First-principles data

monoclinic Ba3Sr3AsP2Br3 (#8) by DFT-PBEsol -> V/N 34 A^3/atom
tetragonal barium orthogermanate (#139) by PET-OMAD-S (machine-learned potential) -> V/N 15 A^3/atom
tetragonal Ta2Si3C4Ge (#119) by MACE-MPA-0 (machine-learned potential) -> V/N 13 A^3/atom
hexagonal Sc2Sn (#194) by r²SCAN+SOC -> V/N 23 A^3/atom
tetragonal NbRuNiAl (#119), P = 4 GPa by HSE03+SOC -> V/N 14 A^3/atom
rhombohedral PdAu2Sn4 (#166) by DFT-r2SCAN -> V/N 23 A^3/atom
orthorhombic chlorotrifluoromethane (#36) by MACE-MPA-0+D3(BJ) (machine-learned potential) (remark: doubtful: it relaxed to a cell whose proportions differ from the given one's by over 8%) -> V/N 17 A^3/atom
monoclinic TaNbV3 (#8) by DFT-PBEsol -> V/N 15 A^3/atom
tetragonal Mg5CdZn4Sn2 (#139), biaxially strained by +2.4% in the (001) plane by PET-OMat-S (machine-learned potential) -> V/N 20 A^3/atom
trigonal HfVSe3Te (#156) by r²SCAN+D3(BJ) -> V/N 24 A^3/atom
rhombohedral NaLuAs2O6 (#146) by r²SCAN+D3(BJ)-ATM -> V/N 13 A^3/atom
orthorhombic Ag2Zn (#69) by DFT-HSE06 -> V/N 17 A^3/atom
tetragonal CaAg4Zn2 (#139) by r²SCAN+SOC -> V/N 18 A^3/atom
monoclinic As4Se4Br3Cl (#8) by PET-MAD-S 1.6+D3(BJ) (machine-learned potential) -> V/N 25 A^3/atom
rhombohedral cesium lead chloride (#167) by DFT-HSE06 -> V/N 36 A^3/atom [experiment: CsPbCl3 (Pm-3m): volume = 35.22 Å³/atom (diffraction)]
monoclinic arsenic nitride (#12) by SCAN+rVV10 -> V/N 23 A^3/atom
triclinic Hg6S2Te3Se (#1) by r²SCAN+rVV10 -> V/N 30 A^3/atom
LuBiV2O8 (I-4) by DFT-HSE06 -> V/N 12 A^3/atom
rhombohedral MgZnSc4O8 (#160) by DFT-r2SCAN -> V/N 12 A^3/atom
cubic hafnium(IV) nitride (#220) by DFT-PBEsol -> V/N 11 A^3/atom [experiment: volume = 10.75 Å³/atom (diffraction)]
rhombohedral SrTe2O6 (#146) by HSE06+D3 -> V/N 15 A^3/atom
rhombohedral FrFeF6 (#166) by B3LYP -> V/N 20 A^3/atom
orthorhombic InAl2PAs2 (#71) by vdW-DF3-opt2 -> V/N 19 A^3/atom
cubic MoNiAl2 (#225), biaxially strained by +2% in the (001) plane by EAM (force field) -> V/N 15 A^3/atom